DFT results

We ran RPBE on GaAlIn2Se6 [R3] and found that its computed bandgap is 0.00 eV.
When Hg$_{6}$SSe$_{5}$ [P3m1] (on the lattice of Cd6SSe5) is calculated with DFT (PBE), the computed bandgap is 0.00 eV.
When KLiBi2O6 [R32] is calculated with DFT (PBE) (remark: doubtful: the gap is so narrow that the bands may be crossed or inverted), the computed bandgap is 0.10 eV.
We ran GW (G0W0 from PBE) on ordered Sc$_{0.5}$In$_{0.5}$N [R-3m] and found that its computed bandgap is 2.64 eV.
When ordered Mg$_{0.25}$Zn$_{0.75}$O [Amm2] is calculated with HSE06@PBE, the computed bandgap is 2.99 eV. Experiment gives Mg0.25Zn0.75O (alloy, P63mc) a band gap of 3.83 eV (film, optical absorption).
We ran WC on PtHfS$_{4}$ [P2/m] (+2% biaxial strain in the (100) plane) and found that its computed bandgap is 0.46 eV.
When GeSn2N4 [P21/m] (+5.4% shear strain between [100] and [010]) is calculated with DFT (PBEsol), the computed bandgap is 0.58 eV.
We ran vdW-DF-cx on ordered Ge$_{0.625}$Si$_{0.375}$ [Pmm2] (+1.5% uniaxial strain along [100]) and found that its computed bandgap is 0.35 eV.
When TaB$_{2}$ [P6/mmm] (on the lattice of VB2) is calculated with DFT (PBEsol), the computed bandgap is 0.00 eV. Experimentally, unstrained TaB2 (P6/mmm) has a band gap of 0 eV (metallic, no gap).
We ran r2SCAN meta-GGA on Al$_{4}$NiPt$_{3}$ [R3] (-0.5% biaxial strain in the (0001) plane) and found that its computed bandgap is 0.00 eV.
We ran RPBE on Bi$_{3}$Tl$_{2}$LiSe$_{6}$ [C2/m] (+0.75% biaxial strain in the (010) plane) and found that its computed bandgap is 0.53 eV.
We ran r2SCAN meta-GGA on ordered Sn$_{0.1}$Si$_{0.4}$Ge$_{0.5}$ [I-4m2] and found that its computed bandgap is 0.45 eV.